Calculations on CaZrRh<sub>2</sub>In<sub>10</sub> in Pmmm, #47 (-2.4% uniaxial strain parallel to [001]) with optB88-vdW yield a volume per atom of 23 Å3/atom.
With DFT-r2SCAN, we obtain for a sheet of MoSeTe (remark: doubtful) an ionization potential (IP) of 5.7 eV.
Calculations on Pd<sub>5</sub>TlAs in P4/mmm, #123 (-2% uniaxial strain parallel to [100]) with PET-OMat-S (machine-learned potential) yield a volume per atom of 17 Å3/atom.
With DFT (LDA), we obtain for Ti3TaCo12 in R-3m (-1.2% biaxial strain in the (0001) plane) a DOS within ~0.4 eV of E<sub>F</sub> of 1.155 states/eV per atom, an E<sub>strained</sub> − E<sub>unstrained</sub> of 6.722 meV per atom and a ⟨σ<sub>∥</sub>⟩ (tension positive) of -7.678 GPa.
With rVV10, we obtain for AlBN2 in Pmma a volume per atom of 12 Å3/atom.
With DFT-PBEsol, we obtain for MnGeO<sub>3</sub> in R3, #146 (using the MnSnO<sub>3</sub> cell parameters) a largest single-site spin moment (m<sub>max</sub>) of 4.321 μB. When unstrained MnGeO3 (orthorhombic, Pbca) is measured, the ordered moment is 4.27 μB (for Mn, 1.1 K, Mn II site).
With HSE06@PBE, we obtain for MgO in Fm-3m, #225 (ε<sub>biax</sub> = +3% in the (111) plane, all other strains zero) a calculated band gap of 5.8 eV. In experiments on unstrained MgO (Fm-3m), the band gap is 7.8 eV (direct).
Calculations on PdAuSn<sub>8</sub> in C222, #21 ((001) plane strained biaxially by -0.75%) with DFT-PBEsol yield a volume per atom of 24 Å3/atom.
With DFT-PBEsol, we obtain for LuScSi2O7 in C2 a minimum first-shell distance around Sc of 2.096 Å and a maximum distance from Sc to its first-shell neighbors of 2.125 Å.
Calculations on PtSi<sub>2</sub>C<sub>2</sub>Sn in P3m1, #156 with rev-vdW-DF2 yield a crystallographic density D<sub>x</sub> of 7.954 g/cm³, an average nearest-neighbor distance of 2.030 Å, a unit-cell edge length a of 3.102 Å, a c of 9.871 Å and an avg. 1NN shell distance (Pt site) of 2.363 Å.
Calculations on Ni<sub>2</sub>SbVO<sub>6</sub> in R3, #146 with PBE+U yield a total magnetic moment per atom of 0.2 μB per atom.
With DFT-PBE, we obtain for a 2D sheet of In<sub>3</sub>Se<sub>2</sub>S a calculated band gap of 1.5 eV.
Calculations on BaPbTi<sub>2</sub>O<sub>6</sub> in P4mm, #99 with DFT-PBE yield a crystallographic density D<sub>x</sub> of 6.612 g/cm³, an average nearest-neighbor distance of 2.048 Å, a unit-cell edge length a of 3.935 Å, a c of 8.699 Å and an average of the 12 shortest interatomic distances from the Pb site of 2.872 Å.
Calculations on cubic EuTiO<sub>3</sub> with PW91 yield a total magnetic moment per atom of 1.4 μB per atom. In experiments on EuTiO3 (perovskite, slightly tetragonal at low temperature, I4/mcm), the saturation moment per atom is 1.346 μB (powder, SQUID magnetometry).
With DFT (LDA), we obtain for SnWS<sub>5</sub> in I4mm, #107 a N(E<sub>F</sub>) of 0.443 states/eV per atom.
With DFT-PBEsol, we obtain for Co2RuPtSi8 in Pmm2 a DOS within ~0.4 eV of E<sub>F</sub> of 0.397 states/eV per atom.
With DFT-PBEsol, we obtain for CaZnGeSb<sub>2</sub> in P-6m2, #187 a heat of formation of -0.2 eV/atom.
With PBE+D4, we obtain for Sb<sub>2</sub>SeTe<sub>2</sub> in R3m, #160 ((0001) plane strained biaxially by +0.8%) an E<sub>strained</sub> − E<sub>unstrained</sub> of 0.919 meV per atom and a ⟨σ<sub>∥</sub>⟩ (tension positive) of 0.605 GPa.
Calculations on gamma-CuBr in F-43m, #216 with PBE+D3 yield a volume per atom of 22 Å3/atom. Experiment gives CuBr (F-43m) a volume of 23.03 Å³/atom (diffraction).
With MACE-MPA-0 (machine-learned potential), we obtain for K<sub>3</sub>ClI<sub>2</sub> in P-3m1, #164 a heat of formation of -1.8 eV/atom.
With HSE06@PBE, we obtain for ordered Ga<sub>0.5</sub>Al<sub>0.5</sub>N in P4/mmm, #123 (uniaxially strained by -3% along [001], zero transverse strain) a calculated band gap of 2.4 eV.
Calculations on ordered Sc<sub>0.5</sub>In<sub>0.5</sub>N in R-3m, #166 ((0001) plane strained biaxially by -2%) with LAK yield an E<sub>strained</sub> − E<sub>unstrained</sub> of 15.23 meV per atom and a ⟨σ<sub>∥</sub>⟩ (tension positive) of -9.639 GPa.
With GFN1-xTB (tight binding), we obtain for ordered AlP<sub>0.5</sub>As<sub>0.5</sub> in R3m, #160 ((11-20) plane strained biaxially by -2.4%) an E<sub>strained</sub> − E<sub>unstrained</sub> of 10.31 meV per atom and a ⟨σ<sub>∥</sub>⟩ (tension positive) of -3.231 GPa.
Calculations on ordered In<sub>0.5</sub>Ga<sub>0.5</sub>Se in P4/mmm, #123 with RPBE (remark: doubtful) yield a mean Fermi velocity ⟨v<sub>F</sub>⟩ of 7.546 10⁵ m/s.
With DFT-PBEsol, we obtain for Sc<sub>4</sub>AlGaN<sub>6</sub> in C2/m, #12 (ε<sub>biax</sub> = +2.4% in the (001) plane, all other strains zero) an average nearest-neighbor distance of 2.167 Å, a minimum first-shell distance around N of 2.145 Å and a maximum distance from N to its first-shell neighbors of 2.356 Å.
With DFT-PBEsol, we obtain for HfZrNbN<sub>3</sub> in I4mm, #107 ((001) plane strained biaxially by +2%) a volume per atom of 12 Å3/atom.
With DFT-PBEsol, we obtain for Na<sub>2</sub>MgSn in P6<sub>3</sub>/mmc, #194 ((0001) plane strained biaxially by +3%) a softest optical mode frequency at q = 0 (negative if unstable) of 45.66 1/cm.
With PBE+D3(BJ), we obtain for VNbS<sub>2</sub>Se<sub>2</sub> in P3m1, #156 (using the MoNbS<sub>2</sub>Se<sub>2</sub> cell parameters) a DOS within ~0.2 eV of E<sub>F</sub> of 0.620 states/eV per atom, a DOS spin polarization near E<sub>F</sub> of -17.30 % and a largest single-site spin moment (m<sub>max</sub>) of 0.805 μB.
With DFT-PBE, we obtain for CaSn in Cmcm, #63 a DOS within ~0.2 eV of E<sub>F</sub> of 0.486 states/eV per atom.
With SevenNet-l3i5 (machine-learned potential), we obtain for Ga<sub>4</sub>P<sub>3</sub>N in P-43m, #215 a heat of formation of -0.2 eV/atom.
Calculations on Co<sub>2</sub>NiGaN in P4/mmm, #123 with PET-OMat-S (machine-learned potential) yield a volume per atom of 11 Å3/atom.
Calculations on cubic K2ReBr6 in Fm-3m with PBE0@PBE (remark: not the ground state) yield a largest single-site spin moment (m<sub>max</sub>) of 2.209 μB.